## AuAg7Ca2P4 (#6)
SevenNet-l3i5 (machine-learned potential) results
volume per atom: 19 A^3/atom

## Al5AsSb4 (#82)
TASK results
hole eff. mass (directional harmonic avg.): 0.244 m_e

## Ga2Ti5ZrO2 (#38)
MACE-MPA-0 (machine-learned potential) results
volume per atom: 14 A^3/atom

## PbHf3O (#63), -1% equibiaxial strain in (010)
GGA-PBEsol results
volume per atom: 18 A^3/atom

## full-Heusler InFeCo2
HSEsol results
DOS within ~0.2 eV of E_F: 0.644 states/eV per atom
spin polarization near the Fermi level: -63.89 %
arithmetic mean of the Voigt and Reuss shear moduli: 66.10 GPa
E_VRH: 152.1 GPa
C11: 123.3 GPa
C12: 47.24 GPa

## γ-titanium aluminide (#123), [001] axis strained uniaxially by -0.5%
SCAN+rVV10 results
calculated band gap: 0.0 eV
experiment: unstrained TiAl (phase not stated): band gap = 0 eV (metallic, no gap)

## Pt2V2Se7Te (#156), ferromagnetic
r²SCAN results
remark: doubtful: it includes the strain energy of another functional's geometry
formation enthalpy: -0.6 eV atom⁻¹

## Zn6Cd3BeS10 (#6)
HSE results
formation enthalpy: -0.9 eV atom⁻¹

## cadmium metaniobate (#12)
DSH results
calculated smallest valence-to-conduction band gap at the same k-point: 5.918 eV
median optical excitation energy: 10.17 eV

## GaCr3 (#223)
PET-OMat-S (machine-learned potential) results
formation enthalpy: 0.0 eV atom⁻¹
experiment: formation enthalpy = -47.1 kJ/mol, or -0.122 eV per atom (give or take 0.019, by high-temperature direct synthesis calorimetry)

## Nb2SbO7F (#65)
RS-DDH results
calculated band gap: 3.3 eV

## PtVSe3Te (#6)
r2SCAN+D3(BJ) results
formation enthalpy: -0.6 eV atom⁻¹